Simulation summary

When Zr3S4Se2 (P3m1) is calculated with rVV10, the lowest optical phonon at the zone centre (negative if imaginary) is 22.75 cm⁻¹.
We ran SG4 on orthorhombic ZrRuAuZn (Pmmm) (at the lattice parameters of ZrRuRhZn) and found that its density of states within about 0.2 eV of the Fermi level is 0.728 states/eV per atom and its mean Fermi velocity is 3.335 10⁵ m/s.
We ran DFT-LDA on monoclinic Ba2CaO3 (C2/c) and found that its theoretical smallest direct gap is 3.036 eV.
When BaRh3B2 (P6/mmm) (+2% biaxial strain in the (0001) plane) is calculated with DFT (PBEsol) (remark: without LO-TO splitting), the highest zone-center phonon frequency is 544 cm-1.
When hexagonal Hf2ScN (P63/mmc) (at the lattice parameters of Hf2InN) is calculated with PET-OMat-S (machine-learned potential), the lowest optical phonon at the zone centre (negative if imaginary) is 39.01 cm⁻¹.
We ran PET-OMat-S (machine-learned potential) on monoclinic Na4H2O2BrCl (Pm) (ε_[010] = -2%, uniaxial) and found that its energy relative to the unstrained cell is 1.235 meV/atom and its uniaxial stress, positive in tension is -1.192 GPa.
When monoclinic Ir2SbAsTe2 (Pm) is calculated with rev-vdW-DF2, the volume is 23 Å³/atom.
When TiCu2Al (Fm-3m) is calculated with DFT (PBEsol) (remark: without LO-TO splitting), the highest zone-center phonon frequency is 294 cm-1.
We ran DFT (PBEsol) on ZnAl3 (C2/m) and found that its Poisson's ratio (Hill average) is 0.333, its longitudinal speed of sound in a polycrystal is 5.700 km/s, its transverse speed of sound in a polycrystal is 2.854 km/s and its elastic Debye temperature is 380.2 K.
In experiments on Ga2O3 (C2/m), the band gap is 4.8 eV (approximate). We ran hybrid DFT (HSE06) on rhombohedral Ga2O3 (gallium(III) oxide) (R-3) and found that its theoretical band gap is 4.5 eV.
Measurements on unstrained BiCuSeO (tetragonal ZrCuSiAs type, P4/nmm) find a band gap of 0.8 eV (powder, 300 K, UV-Vis diffuse reflectance). We ran r²SCAN0 on BiCuSeO (P4/nmm) (-1.5% biaxial strain in the (001) plane) and found that its theoretical band gap is 2.3 eV.
When Ni2AgSb (Fm-3m) is calculated with BEEF-vdW, the bulk modulus is 117 GPa.